Simulation summary

We ran DFT (r2SCAN) on Ge4 Hf4 Nb1 in Pnma, No. 62 and found that its volume per atom is 18 A^3/atom.

When Fe1 O10 P2 Ti2 in P2₁/c, No. 14 is calculated with r2SCAN+U, the volume per atom is 12 A^3/atom.

When Ag2SnTe2S in Cmc21 is calculated with r2SCAN+rVV10, the volume per atom is 30 A^3/atom.

We ran DFT (r2SCAN) on Sc11 Se12 in Cmmm, No. 65 and found that its volume per atom is 21 A^3/atom.

When brownmillerite Ca₂FeAlO₅ is calculated with r2SCAN+U, the volume per atom is 12 A^3/atom.

When Ge1 Tb5 Te4 in C2/m, No. 12 is calculated with r2SCAN+rVV10, the volume per atom is 28 A^3/atom.

We ran DFT (r2SCAN) on Ca2 Cd1 O3 in P-3m1, No. 164 and found that its volume per atom is 13 A^3/atom.

We ran r2SCAN+rVV10 on La1 O1 Sn1 in P4/nmm, No. 129 and found that its volume per atom is 23 A^3/atom.

We ran DFT (r2SCAN) on Ni8GeSi7 in P-1 and found that its volume per atom is 12 A^3/atom.

When As4 Si3 in P-43m, No. 215 is calculated with r2SCAN+rVV10, the volume per atom is 21 A^3/atom.

We ran r2SCAN+D4 on As2 Rh1 in P-1, No. 2 and found that its volume per atom is 18 A^3/atom.

We ran r2SCAN+rVV10 on Ni5 Sb1 Te2 in I4/mmm, No. 139 and found that its volume per atom is 17 A^3/atom.

We ran DFT (r2SCAN) on Mg1 Ni2 O3 in Immm, No. 71 and found that its volume per atom is 9 A^3/atom.

When Bi1 Ga1 Sn2 in I-42d, No. 122 is calculated with DFT (r2SCAN), the volume per atom is 34 A^3/atom.

When Cl3 In1 Zn1 in P1, No. 1 is calculated with DFT (r2SCAN), the volume per atom is 28 A^3/atom.

We ran DFT (r2SCAN) on Li4 O16 Sn3 V5 in P1, No. 1 and found that its volume per atom is 11 A^3/atom.

We ran r2SCAN+rVV10 on B4 C1 in Cm, No. 8 and found that its volume per atom is 7 A^3/atom.

We ran DFT (PBEsol) on Cr1 O6 Pb3 in Cmc2₁, No. 36 and found that its volume per atom is 17 A^3/atom.

We ran r2SCAN+rVV10 on Ge1 Te1 Zr2 in R3m, No. 160 and found that its volume per atom is 22 A^3/atom.

We ran DFT (r2SCAN) on Gd2 Hf1 O5 in Cmcm, No. 63 and found that its volume per atom is 16 A^3/atom.

We ran r2SCAN+U+rVV10 on Cl3 Cu1 Mn1 in R-3, No. 148 and found that its volume per atom is 21 A^3/atom.

We ran DFT (r2SCAN) on Co3 Ga9 Y2 in Cmcm, No. 63 and found that its volume per atom is 15 A^3/atom.

When Ca4 Ga1 Si3 in Pmm2, No. 25 is calculated with DFT (r2SCAN), the volume per atom is 24 A^3/atom.

We ran DFT (r2SCAN) on N2 Y2 Zr1 in Immm, No. 71 and found that its volume per atom is 17 A^3/atom.

We ran DFT (r2SCAN) on stannite Cu2HgSnSe4 in I-42m and found that its volume per atom is 25 A^3/atom. In the lab, it shows a volume of 24.25 Å³/atom (diffraction).

We ran DFT (r2SCAN) on In4 Ni3 in C2/m, No. 12 and found that its volume per atom is 18 A^3/atom.

When SnO in Cmce is calculated with r2SCAN+rVV10, the volume per atom is 18 A^3/atom. Experiment gives SnO (P4/nmm) a volume of 17.46 Å³/atom (diffraction).

We ran DFT (r2SCAN) on O5 Sc4 in I4/m, No. 87 and found that its volume per atom is 12 A^3/atom.

When Bi1 Sc1 Te3 in P2/m, No. 10 is calculated with r2SCAN+rVV10, the volume per atom is 33 A^3/atom.

When Ag3 K2 P2 Rb1 in R-3m, No. 166 is calculated with r2SCAN+rVV10, the volume per atom is 26 A^3/atom.

We ran r2SCAN+rVV10 on Ga4 Pr2 Tb3 in P2₁/c, No. 14 and found that its volume per atom is 26 A^3/atom.

We ran DFT (r2SCAN) on Co1 Sb2 Ti5 in I4/mcm, No. 140 and found that its volume per atom is 17 A^3/atom.